{"compound": "α-V2O5", "space_group": "Pmmn, #59", "system": "biaxially strained by +1.5% in the (100) plane", "method": "r2SCAN+D3(BJ)", "lowest zone-center optical phonon frequency (negative if imaginary) [cm^-1]": 68.17, "mean clamped-ion dielectric constant": 5.061, "long-wavelength refractive index n∞ averaged over polarisation directions": 2.250, "experiment": "unstrained V2O5 (Pmmn): electronic permittivity = 4, refractive index = 2.42"}
{"compound": "ordered Ga0.875Al0.125S", "space_group": "P3m1, #156", "system": "-1% strain applied along the [11-20] axis", "method": "rVV10", "elastic strain energy [meV per atom]": 0.698, "σ_uniaxial (tensile > 0) [GPa]": -1.010}
{"compound": "Pd1 Ti1 Zr1", "space_group": "P4/nmm, #129", "method": "rev-vdW-DF2", "density of electronic states g(E) within roughly 0.2 eV on either side of the Fermi level [states/eV per atom]": 0.848}
{"compound": "Au1 In1 S1 Te1", "space_group": "I2_12_12_1, #24", "method": "r²SCAN", "formation enthalpy [eV per atom]": -0.32}
{"compound": "C2 Mo2 Nb1 Ti1", "space_group": "Pm, #6", "method": "r²SCAN", "cell volume per atom [Å^3/atom]": 12.9}
{"compound": "C1 N1 Ta1 Zr1", "space_group": "Pmm2, #25", "method": "HSE06", "cell volume per atom [Å^3/atom]": 11.4}
{"compound": "Mg5S3Se2", "space_group": "I-4m2", "method": "LDA", "remark": "without LO-TO splitting", "ω_max(Γ) [cm^-1]": 394}
{"compound": "Bi1 O4 Ta1", "space_group": "Cmc2_1, #36", "method": "r²SCAN", "remark": "without LO-TO splitting", "ω_max(Γ) [cm^-1]": 913}
{"compound": "F1 H1 La2 S1 Se1", "space_group": "P3m1, #156", "system": "1:1 superlattice", "method": "r²SCAN", "formation enthalpy [eV per atom]": -2.60}
{"compound": "ordered In0.8Ga0.2As", "space_group": "Imm2, #44", "system": "-3% strain applied along the [100] axis", "method": "r²SCAN", "elastic strain energy [meV per atom]": 6.753, "σ_uniaxial (tensile > 0) [GPa]": -2.678}
{"compound": "Cu4 Ga2 Ni1 Pt5", "space_group": "C2/m, #12", "system": "external pressure of 4 GPa", "method": "MACE-MPA-0 (machine-learned potential)", "remark": "without LO-TO splitting", "ω_max(Γ) [cm^-1]": 231}
{"compound": "Cd1 Hg3 Se5 Zn1", "space_group": "R3m, #160", "method": "r²SCAN", "lowest zone-center optical phonon frequency (negative if imaginary) [cm^-1]": 17.25, "isotropic average of the lattice thermal conductivity tensor at 300 K [W/m·K]": 0.610, "lattice thermal conductivity perpendicular to the c axis at 300 K [W/m·K]": 0.730, "κl,avg (300 K, no isotope scattering) [W/m·K]": 0.613}
{"compound": "Br1 La1 O1", "space_group": "P4/nmm, #129", "system": "external pressure of 1.5 GPa", "method": "M06-2X", "theoretical energy gap [eV]": 7.85, "experiment": "Br1 La1 O1 (P4/nmm) at ambient pressure: band gap = 5.35 eV (powder, diffuse reflectance)"}
{"compound": "C3 N6 Y2", "space_group": "C2/m, #12", "system": "(001) biaxial strain, ε∥ = -4.5%, ε⊥ = 0", "method": "HISS", "theoretical energy gap [eV]": 3.97}
{"compound": "Ga1 Rh3", "space_group": "Pm-3m, #221", "method": "vdW-DF2", "lowest zone-center optical phonon frequency (negative if imaginary) [cm^-1]": 109.9}
{"compound": "Au1 Ba1 In3", "space_group": "I4mm, #107", "system": "biaxially strained by -1% in the (110) plane", "method": "PET-MAD-S 1.6 (machine-learned potential)", "remark": "without LO-TO splitting", "ω_max(Γ) [cm^-1]": 157}